Simulation summary

crystal, space group, case, functional, remark, result, experiment
AuIn2, Fm-3m, -, PBEsol, -, mean atomic volume 24 Å³ per atom, volume 22.91 Å³/atom (diffraction)
rhombohedral InGaO₃, R32, under biaxial strain of +1.2% in the (0001) plane, PBE, doubtful, directionally averaged hole effective mass (harmonic mean) 2.506 m_e, -
α-Zn3P2, P42/nmc, -1% uniaxial strain along [110], PBE, doubtful: the gap is so narrow that the bands may be inverted, directionally averaged hole effective mass (harmonic mean) 0.191 m_e, -
HfWN2, P-6, -0.75% biaxial strain in the (0001) plane, PET-OMat-S (machine-learned potential), -, strain energy per atom 2.439 meV atom⁻¹; average in-plane stress (tensile positive) -4.555 GPa, -
NbOCl3, P42/mnm, -, LDA, -, calculated min. direct gap 2.410 eV, -
AuHgSn8, C222, -, PBE, -, longest Hg bond length in the first coordination shell 3.097 angstrom, -
tetragonal Mn₆SiGeC₂, P4/mmm, -, PBE, -, magnetization M 0.6 μB per atom, -
hexagonal Ga₆BSi₂, P6̄2m, -, PET-OMat-S (machine-learned potential), -, wavenumber of the lowest-lying optical phonon at the Brillouin zone centre (negative if imaginary) -43.87 cm⁻¹, -
trigonal MnRu₂Co, P3m1, cell parameters taken from MnFe₂Co, r2SCAN, -, density of electronic states g(E) within roughly 0.2 eV on either side of the Fermi level 0.875 states/eV per atom; Fermi velocity averaged over the Fermi surface 4.165 10⁵ m/s, -
tetragonal Pb₂TiSnO₆, P4/mmm, "P4/mmm-type order, 67% pairs of dissimilar atoms", optB88-vdW, -, mean atomic volume 13 Å³ per atom, -
orthorhombic FeBiCl, Pmn2₁, -, r2SCAN, -, density of electronic states g(E) within roughly 0.2 eV on either side of the Fermi level 0.591 states/eV per atom; electron spin polarization in an energy window around E_F 4.43 %; largest atomic spin magnetic moment 2.875 μ_B, -
hexagonal SnSSe, P6₃mc, "(0001)-plane biaxial strain: +1.5%, cell clamped out of plane", PBE+D3, -, calculated energy gap 0.5 eV, "SnSSe (alloy, P-3m1): band gap 1.59 eV (nanostructure, diffuse reflectance)"